{"formula": "copper(I) iodide (CuI)", "case": "atomically thin sheet", "xc": "DFT-HSE06", "calculated band gap [eV]": 3.4}
{"formula": "In2Ga4AlP7", "sg": "Imm2", "xc": "GFN1-xTB (tight binding)", "volume [Å³/atom]": 23}
{"formula": "BaZnVO4", "sg": "I4mm", "xc": "DFT (LDA)", "volume [Å³/atom]": 13}
{"formula": "MgCd3S2Se2", "sg": "Amm2", "case": "(010) in-plane biaxial strain of -1.2%", "xc": "DFT-r2SCAN", "mean electron mass [m_e]": 0.16}
{"formula": "Co3Pd", "sg": "Imm2", "case": "uniaxially strained by -1% along [100]", "xc": "DFT-PBEsol", "volume [Å³/atom]": 12}
{"formula": "ordered Hf0.5Zr0.5O2", "sg": "P-4m2", "xc": "GW (G0W0@PBE)", "calculated band gap [eV]": 5.8}
{"formula": "ZrP2S6", "sg": "Fdd2", "xc": "MACE-MPA-0 (machine-learned potential)", "volume [Å³/atom]": 28}
{"formula": "PtPdNi2Si4", "sg": "Pm", "case": "(010) in-plane biaxial strain of -2%", "xc": "PW91", "volume [Å³/atom]": 14}
{"formula": "Mo2CoS4", "sg": "C2/m", "case": "-1.5% biaxial strain in the (010) plane", "experimental value": "unstrained Mo2CoS4 (C2/m): volume 15.82 Å³/atom (diffraction)", "xc": "MACE-MPA-0 (machine-learned potential)", "volume [Å³/atom]": 15}
{"formula": "Mg3SeTe2", "sg": "P3m1", "xc": "GW (G0W0@LDA)", "calculated band gap [eV]": 3.0}
{"formula": "Pt3Ni3Sn2", "sg": "P-4m2", "xc": "PET-OMat-S (machine-learned potential)", "elastic constant C44 [GPa]": 63.98}
{"formula": "M-yttrium tantalate", "xc": "MACE-MPA-0+D3(BJ) (machine-learned potential)", "energy relative to the P-4m2 structure [meV/atom]": -208.7}